As measured, TiCo2Ga (Fm-3m) has a volume of 12.50 Å³/atom (diffraction). MACE-MPA-0 (machine-learned potential) gives TiCo2Ga (I4/mmm) a cell volume per atom of 12.3 A^3/atom.
In the lab, ZnO (P63mc) shows a volume of 11.80 Å³/atom (diffraction). AM05 gives wurtzite ZnO a cell volume per atom of 11.8 A^3/atom.
r²SCAN predicts that TiTaNbIr (F-43m) has a cell volume per atom of 16.1 A^3/atom.
When Pt3 Zn1 (Pm-3m) is measured, the volume is 14.75 Å³/atom (diffraction). HSE predicts that Pt3 Zn1 (#139) has a cell volume per atom of 14.9 A^3/atom.
r²SCAN+rVV10 gives Y3Au2CuAl3 (P-62m) a cell volume per atom of 20.0 A^3/atom.
r²SCAN+SOC gives Hf2 Rh9 V1 (#164) a cell volume per atom of 14.5 A^3/atom.
GGA-PBEsol gives Ba2 F2 Te2 Zn1 (#115) a cell volume per atom of 25.8 A^3/atom.
SOGGA11 predicts that ordered AlP0.25As0.25Sb0.5 (#160) has a cell volume per atom of 25.3 A^3/atom.
PET-MAD-S 1.6 (machine-learned potential) gives Ag1 Cl4 Cs5 (#139) (uniaxial strain ∥ [001]: +1.6%) a cell volume per atom of 44.8 A^3/atom.
r²SCAN+rVV10 gives Sn1 Te5 Zn4 (#156) a cell volume per atom of 30.8 A^3/atom.
As measured, Te1 Zn1 (F-43m) has a volume of 28.22 Å³/atom (diffraction). HSE predicts that Te1 Zn1 (#181) has a cell volume per atom of 26.1 A^3/atom.
MACE-MPA-0 (machine-learned potential) gives InAl4PSb4 (R3m) a cell volume per atom of 28.9 A^3/atom.